Simulation summary

[HSE06] LiB₃ (lithium boride) (P4₂/mmc): theoretical band gap Eg = 2.08 eV
[r2SCAN+rVV10] Y3Se4 (Pm-3m): theoretical band gap Eg = 0.00 eV
[HSE06] RbCl (Pm-3m): theoretical band gap Eg = 6.50 eV; vs experimental value: RbCl (rocksalt, Fm-3m): band gap = 8.2 eV (80 K, direct, Γ15(3/2)-Γ1 interband threshold, optical absorption)
[r²SCAN] In3PO4 (P1): theoretical band gap Eg = 0.67 eV
[vdW-DF-cx] NbSCl (P6₃mc): theoretical band gap Eg = 0.78 eV
[r2SCAN+rVV10] NaCuMnS₂ (sodium copper manganese sulfide) (P3m1): theoretical band gap Eg = 1.23 eV
[HSE06] ordered Cd₀.₂Zn₀.₈Se (I4̄m2): theoretical band gap Eg = 2.11 eV; vs experimental value: Cd0.2Zn0.8Se (alloy, zincblende, F-43m): band gap = 2.37 eV (film, 300 K, spectroscopic ellipsometry)
[evGW0] BaPbTi₂O₆ (barium lead titanium oxide) (R3m): theoretical band gap Eg = 4.54 eV
[TASK] AgGaSiSe₄ (I4̄): theoretical band gap Eg = 1.72 eV; vs experimental value: AgGaSiSe4 (orthorhombic): band gap = 2.33 eV (300 K)
[HSE06] SrHgO₂ (strontium mercury oxide) (R3̄m): theoretical band gap Eg = 4.03 eV
[G0W0 with spin-orbit coupling] CsNaTe (Pnma): theoretical band gap Eg = 3.73 eV
[HSE06] aluminum arsenate (I4̄): theoretical band gap Eg = 6.64 eV
[r2SCAN+rVV10] Cs₂NaCoCl₆ (cesium sodium cobalt chloride) (Fm3̄m): theoretical band gap Eg = 1.66 eV
[HSE06] ordered GeBr₀.₅Cl₁.₅ (P3m1): theoretical band gap Eg = 3.35 eV
[HSE06] Sc₂UO₅F₂ (Cmmm): theoretical band gap Eg = 3.93 eV
[HSE06] KCo₂O₄H (P3̄m1): theoretical band gap Eg = 4.04 eV